| Compound | Symmetry | Case | Functional | Remark | Result | experiment |
|---|---|---|---|---|---|---|
| Na2Pd3Ni3Ge4 | P6/mmm | - | DFT-PBE | - | electronic density of states near the Fermi level (within about 0.4 eV) 0.387 states/eV per atom | - |
| Zn₅C₂Te | P6̄2m | -3% biaxial strain in the (0001) plane | MACE-MPA-0+D3(BJ) (machine-learned potential) | - | lowest q = 0 optical phonon frequency ν_opt (minus sign if imaginary) 38.99 cm^-1 | - |
| Ga₂AlBAs₄ | Cm | - | DFT-r2SCAN | - | computed band gap 0.80 eV | - |
| GeSb2Se4 | R-3m | +2.25% shear strain between [11-20] and [0001] | DFT (LDA) | doubtful | electronic density of states near the Fermi level (within about 0.2 eV) 0.301 states/eV per atom | - |
| HfSeTe | P3m1 | +3% uniaxial strain along [11-20], other dimensions held | PBE+D3(BJ) | - | mean nearest-neighbour distance 2.755 angstrom; d_min(Hf–first shell) 2.658 angstrom; distance from Hf to its farthest first-shell neighbor 2.896 angstrom | - |
| TaNbN₂ | P3m1 | - | PET-OMAD-S (machine-learned potential) | - | ΔEf -0.89 eV atom⁻¹ | - |
| InAlSb2 | P3m1 | P3m1 order with 17% unlike pairs | DFT-PBEsol | - | ρ 5.014 g cm⁻³; mean nearest-neighbour distance 2.721 angstrom; lattice constant a 4.485 angstrom; lattice parameter c 21.97 angstrom | - |
| B2 YZn | Pm3̄m | - | DFT-PBEsol | - | electronic density of states near the Fermi level (within about 0.2 eV) 1.147 states/eV per atom; average band velocity magnitude at EF 2.932 10⁵ m/s; melting temperature 1295 K | melting point = 1378 K (differential thermal analysis) |
| ScAlO₃ (scandium orthoaluminate) | R32 | -1% uniaxial strain along [0001] | vdW-DF | - | electron effective mass m* 1.98 mₑ | - |
| NaYZr2O6 | Amm2 | started as Amm2 | MACE-MPA-0 (machine-learned potential) | - | ΔEf -3.19 eV atom⁻¹ | - |
| CuPt-ordered InGaAs2 | R3m | - | DFT-PBEsol | - | V/N 25.5 A^3/atom | - |
| Cs2AgAsI6 | Fm-3m | at 2 GPa | WC | - | V/N 36.5 A^3/atom | - |
| Ta₂S₅ | I4/mmm | - | rSCAN | - | electronic density of states near the Fermi level (within about 0.2 eV) 0.413 states/eV per atom | - |
| InAl₂As₂Sb | Imm2 | -3% uniaxial strain along [001] | DFT-r2SCAN | - | hole effective mass mh* harmonically averaged over directions 0.186 mₑ; E_strain 4.391 meV per atom; stress along the uniaxial loading direction (positive for tension) -1.688 GPa | - |
| BaZrAu₄Al₄ | P4mm | at 4 GPa | DFT-PBE | - | V/N 19.9 A^3/atom | - |
| Sn₂GeSi | P4̄m2 | - | MACE-MPA-0 (machine-learned potential) | - | lowest q = 0 optical phonon frequency ν_opt (minus sign if imaginary) 66.59 cm^-1 | - |